First-principles data

Mo5PtAl2 in P-4m2 was studied in r2SCAN, where its V/N equals 15 Å3/atom.
In the lab, unstrained BP (F-43m) shows a volume of 11.68 Å³/atom (diffraction). Within r2SCAN, zinc-blende boron monophosphide in F-43m (biaxially strained by -1.2% in the (111) plane) is found to have a V/N of 11 Å3/atom.
HfPtSe3Te in P3m1 (biaxially strained by +1.5% in the (0001) plane) was studied in optB88-vdW, where its V/N equals 26 Å3/atom.
Within vdW-DF-cx, Ba2SrPbS4 in P2/m is found to have a V/N of 29 Å3/atom.
B20 CoGe in P213 was studied in LDA, where its V/N equals 12 Å3/atom.
LaCu2SiAs in I4mm was studied in PBEsol, where its V/N equals 17 Å3/atom.
dihafnium nitride in Pnnm was studied in r2SCAN, where its V/N equals 15 Å3/atom.
Within N12, SnHfSi2O8 in P2/m is found to have a V/N of 10 Å3/atom.
When unstrained PdTe (P63/mmc) is measured, the volume is 21.17 Å³/atom (diffraction). NiAs-type palladium monotelluride (-1.2% [1-100] uniaxial strain) was studied in r2SCAN, where its V/N equals 22 Å3/atom.
Within rev-vdW-DF2, CoNi2AgAl4 in P4/mmm is found to have a V/N of 13 Å3/atom.
MgHgTe2 in P3m1 (P = 4 GPa) was studied in PET-MAD-S 1.6 (machine-learned potential), where its V/N equals 32 Å3/atom.
Measurements on AuCu (P4/mmm) find a volume of 14.39 Å³/atom (diffraction). AuCu in Pm-3m was studied in r2SCAN+rVV10, where its V/N equals 14 Å3/atom.
Tl2SBr3Cl3 in Fmm2 was studied in LDA, where its V/N equals 25 Å3/atom.
Within HSE06+D3, InGa3Te3S in P3m1 (biaxially strained by +1% in the (0001) plane) is found to have a V/N of 30 Å3/atom.
Within PET-MAD-S 1.6 (machine-learned potential), Ta2VSi2Ge in Cmmm is found to have a V/N of 15 Å3/atom.
SnPb3CGe3 in P3m1 was studied in r2SCAN, where its V/N equals 28 Å3/atom.